{"compound": "Se", "space_group": "R-3m", "system": "1.5 GPa", "method": "r2SCAN+D3(BJ)", "n(193 nm)": 1.547, "k at 193 nm": 1.168, "expt.": "Se (amorphous) at ambient pressure: refractive index = 2.5 (298 K, zero-frequency limit, electronic part only)"}
{"compound": "FeCoAl2", "space_group": "P4/mmm", "method": "r2SCAN-L", "V/N [Å^3/atom]": 11.5}
{"compound": "InCuTiCl6", "space_group": "P312", "system": "biaxial ε∥ = -0.75%, (0001) plane", "method": "DFT (PBEsol)", "energy relative to the unstrained structure [meV per atom]": 0.375, "average in-plane normal stress (+ tensile, − compressive) [GPa]": -0.283}
{"compound": "Bi4Ge3O12", "space_group": "I4/mmm", "method": "r2SCAN+D3(BJ)", "V/N [Å^3/atom]": 11.8, "expt.": "Bi4Ge3O12 (I-43d): volume = 15.22 Å³/atom (diffraction)"}
{"compound": "TaSi3C4", "space_group": "Amm2", "system": "6 GPa", "method": "DFT (PBEsol)", "V/N [Å^3/atom]": 11.0}
{"compound": "AgZnGaS3", "space_group": "Cm", "system": "biaxial ε∥ = +2%, (001) plane", "method": "DFT (r2SCAN)", "calculated energy band gap [eV]": 1.18}
{"compound": "Co3Pt", "space_group": "I4/mmm", "method": "optB86b-vdW", "remark": "doubtful: it includes the strain energy of another functional's geometry", "heat of formation [eV per atom]": -0.04}
{"compound": "SrCa3Hf4Sb8", "space_group": "R-3m", "system": "2 GPa", "method": "PET-MAD-S 1.6 (machine-learned potential)", "V/N [Å^3/atom]": 27.4}